Computed values

Calculations on Sn2Pb3S3Se2 (R-3m) with DFT-HSE06 yield a calculated electronic band gap of 0.35 eV. Calculations on Ba2CuNiGe6 (Amm2) with MACE-MPA-0 (machine-learned potential) (remark: without LO-TO splitting) yield an ω_max(Γ) of 193 cm^-1. Calculations on InAl2P2As (I-4m2) (-4.5% biaxial strain in the (110) plane, other dimensions held) with MACE-MPA-0 (machine-learned potential) yield a strain energy of 56.72 meV atom⁻¹ and an average in-plane stress (σxx + σyy)/2 (tensile > 0) of -9.376 GPa. Calculations on the Ru-Al compound Ru2Al3 (P-3m1) with PET-OMat-S (machine-learned potential) yield a lowest ω_opt(Γ) (< 0 if imaginary) of 150.2 cm^-1. Calculations on Ag2GeTe3 (Cmc21) with DFT-PBEsol (remark: without LO-TO splitting) yield an ω_max(Γ) of 228 cm^-1. Calculations on the Hf-Zr-Rh compound Hf2ZrRh (P4/mmm) with DFT-r2SCAN yield a ρ0 × λ (∥ c) of 11.63 10⁻¹⁶ Ω m². Calculations on LiInSSe (I2_12_12_1) (+1.5% [100] uniaxial strain) with PET-MAD-S 1.6 (machine-learned potential) yield a strain energy of 0.482 meV atom⁻¹ and a uniaxial stress (+ tensile, − compressive) of 0.419 GPa. With AM05, we obtain for the Sc-Hf-Ru-Co compound ScHfRuCo (F-43m) a near-Fermi-level density of states (DOS, window half-width ≈ 0.2 eV) of 0.414 states/eV per atom and a mean carrier speed at the Fermi energy of 3.928 10⁵ m/s. Calculations on Ge2Sn5Si (Cmm2) (biaxially strained by +3% in the (001) plane) with SevenNet-0 (machine-learned potential) (remark: without LO-TO splitting) yield an ω_max(Γ) of 310 cm^-1. With DFT-PBEsol, we obtain for Ag4Au2TaNbSe4S4 (Pmm2) an electron band mass of 0.35 m₀. Calculations on cadmium(II) telluride (-0.8% [110] uniaxial strain) with DFT-HSE06 yield a calculated electronic band gap of 1.48 eV. As measured, unstrained CdTe (F-43m) has a band gap of 1.56 eV (bulk). With DFT-r2SCAN, we obtain for the magnesium beryllium selenide MgBeSe2 (I-42d) an electron band mass of 0.38 m₀. With DFT-PBEsol, we obtain for the magnesium lanthanum mercury phosphide Mg2LaHgP3 (P6_3/mmc) an average volume per atom of 23.5 Å³/atom. Calculations on Ti2ZrMoC4 (Pmmm) with r2SCAN+SOC yield a near-Fermi-level density of states (DOS, window half-width ≈ 0.2 eV) of 0.366 states/eV per atom. Calculations on the Ba-Al-Ag compound Ba2Al3Ag (R-3m) with DFT-PBEsol yield an average volume per atom of 24.6 Å³/atom. Calculations on CsRbP2F8 (C2) with DFT-PBEsol (remark: without LO-TO splitting) yield an ω_max(Γ) of 766 cm^-1. With DFT-HSE06, we obtain for chalcopyrite CuGaSe2 (I-42d) a calculated electronic band gap of 1.36 eV. In experiments on it, the band gap is 1.65 eV (optical absorption). With DFT-PBEsol, we obtain for the silver thallium indium iodide Ag2TlInI4 (P2/m) a formation energy of -0.46 eV/atom. With MACE-MPA-0 (machine-learned potential), we obtain for Ba2SnSbO6 (Fm-3m) an average volume per atom of 15.2 Å³/atom. With DFT-PBEsol, we obtain for the hafnium molybdenum silicide HfMoSi (Ima2) a lowest ω_opt(Γ) (< 0 if imaginary) of 123.0 cm^-1, an electron-phonon coupling strength λ of 0.225 and an electron mean free path at 300 K of 6.511 nm. With rVV10, we obtain for SnMoS2Se2 (P3m1) a formation energy of -0.36 eV/atom. With DFT (LDA), we obtain for Cs3RbAu2AsP (Pm) a calculated electronic band gap of 0.54 eV. With HISS, we obtain for the calcium gold silicide CaAu3Si (I4mm) (remark: doubtful: it relaxed to a cell whose proportions differ from the given one's by over 8%) an average volume per atom of 20.5 Å³/atom. Calculations on Hg3Mg3S5Te (P3m1) with SCAN+rVV10 yield a formation energy of -0.90 eV/atom.